With DFT (LDA), we obtain for GaAlS3 in Pnma (remark: doubtful: it includes the strain energy of another functional's geometry) an energy of formation of -1.04 eV/atom. With DFT-PBEsol, we obtain for HfTi2AlN in #63 a volume of 14.5 Å³/atom. Calculations on a neutral niobium-on-iridium antisite defect in Ta2NbIr in #131 (32-atom cell, from the pure elements) with DFT-PBEsol yield a defect formation energy of 2.03 eV. Calculations on Zr2TiAl in Fm-3m with DFT-HSE06 yield a density of states within about 0.4 eV of the Fermi level of 0.499 states/eV per atom, a spin polarisation near the Fermi level of -35.74 % and a largest spin moment on one atom of 1.874 μB. With MACE-MPA-0+D3(BJ) (machine-learned potential), we obtain for a neutral hydrogen vacancy (1-fold site) in K3PdH5 in #127 (36-atom cell, from the pure elements) a defect formation energy of 0.99 eV. With HSEsol, we obtain for a (010) film of TlF (about 9 Å thick, with In for the outermost Tl) an ionization energy of 5.95 eV. With DFT-PBEsol, we obtain for the (010) surface of MgHg2Te3 in Imm2 (20.6 Å film) a surface energy of 0.17 J/m2. Calculations on a sheet of ZrSnTe4 in Cmc21 (1 layer) with HSE06+D3(BJ) yield an electron affinity of 3.80 eV. With DFT-r2SCAN, we obtain for a (010)-oriented Sr2CaP4 surface in #43 (4.3 Å film) a surface energy of 0.59 J/m2. With HSE03, we obtain for a (110)-oriented Zr8N2O3 surface in #12 (5.5 Å film) a work function of 3.19 eV. Calculations on In4GaN5 in #82 with HSE12 yield a computed widest gap near the Fermi level of 1.260 eV and a computed gap between filled and empty levels of 1.260 eV. As measured, Ga0.2In0.8N (alloy, P63mc) has a band gap of 0.98 eV (film, 10 K, photoluminescence). With DFT-r2SCAN, we obtain for oxygen replacing sulfur in CaAg2GaS4 in #121 (1 in 16) a substitution energy of -1.03 eV. With DFT-PBEsol, we obtain for Hf2GaC in #166 a lowest optical phonon at the zone centre (negative if imaginary) of 117.9 cm⁻¹. Calculations on a neutral oxygen vacancy in Ba2SrMgO in #123 (30-atom cell) with DFT-r2SCAN yield a mean outward shift of the defect site's first shell of neighbours of 0.197 Å and a largest shift of a host atom of 0.400 Å. Calculations on nitrogen replacing sulfur (site 2 of 3) in Ta3MoS6Se2 in #44 (1 in 12) with r2SCAN+SOC (remark: doubtful: it includes the strain energy of another functional's geometry) yield a substitution energy of 1.22 eV. With DFT-PBEsol, we obtain for spinel Sc2CdS4 an energy of formation of -1.61 eV/atom.